DFT results

## C₈H₃₂B₆CrO₂ [P2₁/c], at a pressure of 4.5 GPa
r2SCAN+rVV10 results
remark: not the ground state; doubtful: the run may have ended in a false, metastable or unconverged electronic or spin state
net magnetic moment μ: 0.04 μ_B/atom

## Mn₆Pd₅Ni [Immm]
GGA-PBEsol results
remark: not the ground state
net magnetic moment μ: 2.19 μ_B/atom

## Y₃CoZn₂ [P4/mmm], at a pressure of 2 GPa
r²SCAN results
net magnetic moment μ: 0.09 μ_B/atom

## FePt8 [I4/mmm]
vdW-DF-C09 results
net magnetic moment μ: 0.55 μ_B/atom

## Lu₂MnIr₄As₃ [P4̄m2], same cell size and shape as La₂MnIr₄As₃
HSE06 results
net magnetic moment μ: 0.40 μ_B/atom

## Ba₂GdSbO₆ [P4/mmm], P4/mmm-ordered, unlike-pair fraction 67%
HSE06 results
net magnetic moment μ: 0.70 μ_B/atom

## Fe₂PtNi₉ [Cmmm], uniaxial [001] strain of +3%
GGA-PBEsol results
net magnetic moment μ: 0.95 μ_B/atom

## L12 Mn3Ge [Pm-3m], +1.6% biaxial strain in the (111) plane
GGA-PBEsol results
net magnetic moment μ: 1.27 μ_B/atom
observed: unstrained Mn3Ge (D0_22, I4/mmm): saturation moment per atom 0.23 μB (298 K, composition Mn3.4Ge)

## Fe3Pt [P2/m]
GGA-PBEsol results
net magnetic moment μ: 2.12 μ_B/atom
observed: Fe0.75Pt0.25 (Pm-3m): saturation moment per atom 2.15 μB

## CsCl-type cobalt monosilicide [Pm3̄m], uniaxial [111] strain of +1%
GGA-PBEsol results
net magnetic moment μ: 0.24 μ_B/atom

## MgFe₄Ga₃ [R3̄m], at a pressure of 8 GPa
optPBE-vdW results
net magnetic moment μ: 0.41 μ_B/atom

## NaCl-type neptunium nitride
GGA-PBEsol results
net magnetic moment μ: 1.40 μ_B/atom
observed: saturation moment per atom 0.7 μB (NaCl type)

## Na₂BiFeO₄ [P2/m]
MS-B86bl results
net magnetic moment μ: 0.00 μ_B/atom

## TaCo₄Cu [F4̄3m], +4.5% biaxial (001) strain at constant perpendicular cell length
r²SCAN results
remark: doubtful
net magnetic moment μ: 0.96 μ_B/atom

## YbMn₂Pb₂ [I4/mmm]
HSE06 results
remark: not the ground state; 4f moments left out
net magnetic moment μ: 1.59 μ_B/atom

## Fe₁₁Si [Cmmm], at a pressure of 3 GPa
r²SCAN results
net magnetic moment μ: 2.30 μ_B/atom

## CoCl₂ (cobalt chloride) [Fm3̄m]
LDA results
remark: not the ground state
net magnetic moment μ: 1.00 μ_B/atom

## C14H12CoN2O10 [P-1], at 8 GPa
rVV10 results
net magnetic moment μ: 0.01 μ_B/atom

## ScU₃Cu₈Si₈ [I4mm], (001)-plane biaxial strain: +4.5%
r²SCAN results
net magnetic moment μ: 0.37 μ_B/atom

## Mn₂CoSi₃ [Cmmm], +4.5% strain along the [100] axis, no transverse cell relaxation
GGA-PBEsol results
net magnetic moment μ: 0.00 μ_B/atom

## Fe₂ClI₅ [Amm2]
optPBE-vdW results
net magnetic moment μ: 1.00 μ_B/atom

## Co₂Ag₂Ni [I4mm]
HSE06 results
net magnetic moment μ: 0.93 μ_B/atom

## CoNi₂AuIn₂ [P4̄m2]
r²SCAN results
remark: not the ground state
net magnetic moment μ: 0.33 μ_B/atom

## NaUO₃ (sodium uranate(V)) [Pm3̄m]
LDA results
net magnetic moment μ: 0.20 μ_B/atom